Compound  Symmetry  System  Functional  Remark  Result  experimental value
CrIrO₆Tl  P312  -  BLYP  doubtful  mean density of states in a window of roughly ±0.2 eV centred on E_F 0.659 states/eV per atom; near-E_F spin polarization 19.17 %; maximum site-projected spin moment 1.869 μB  -
Hg₂Pb₄SeTe₅  P3m1  -  DFT-HSE06  -  calculated direct gap E_g,dir 0.806 eV  -
monoclinic CoGe  -  -  DFT (LDA)  -  mean density of states in a window of roughly ±0.2 eV centred on E_F 0.561 states/eV per atom  -
C₂H₉N₁₁O₈  C2/c  at 1 GPa  rVV10  -  volume 8.8 Å3/atom  C2H9N11O8 (C2/c) at ambient pressure: volume 9.15 Å³/atom (85 K, diffraction)